Benchmark for Ga4SnSe7 (Pc)

Band gap
- calculated, TASK, on the r²SCAN+rVV10 structure: 2.85 eV
- calculated, PBE: 1.55 eV
- calculated, LAK: 2.25 eV
- calculated, r2SCAN: 2.07 eV
- calculated, r²SCAN+rVV10: 2.10 eV
- calculated, LDA: 1.67 eV
- calculated, optB88-vdW: 1.55 eV
- calculated, r²SCAN0: 3.49 eV
- calculated, HLE17, on the r²SCAN+rVV10 structure: 2.14 eV
- calculated, PBE0: 3.17 eV
- calculated, LC-ωPBE, on the r²SCAN+rVV10 structure: 7.12 eV
- calculated, HSE06: 2.60 eV
- calculated, mTASK, on the r²SCAN+rVV10 structure: 2.98 eV
- calculated, HSE06, corrected for spin-orbit coupling: 2.47 eV
- measured: 2.55 eV

Density
- calculated, r²SCAN+rVV10: 4.97 g/cm³
- calculated, r2SCAN: 4.852 g/cm³
- measured: 5.009 g/cm³ (monoclinic, single crystal, X-ray density)

Volume
- calculated, RPBE: 30.19 Å³/atom
- calculated, PBE: 28.21 Å³/atom
- calculated, LAK: 28.4 Å³/atom
- calculated, PBEsol: 26.18 Å³/atom
- calculated, HSE06: 27.08 Å³/atom
- calculated, AM05: 27.01 Å³/atom
- calculated, PBE0: 27.38 Å³/atom
- calculated, r²SCAN+D4: 26.51 Å³/atom
- calculated, r²SCAN+rVV10: 26.37 Å³/atom
- calculated, vdW-DF2: 30.32 Å³/atom
- calculated, BEEF-vdW: 28.71 Å³/atom
- calculated, optB88-vdW: 27.34 Å³/atom
- calculated, r2SCAN: 27.09 Å³/atom
- calculated, LDA: 25.11 Å³/atom
- measured: 26.25 Å³/atom (293 K, diffraction)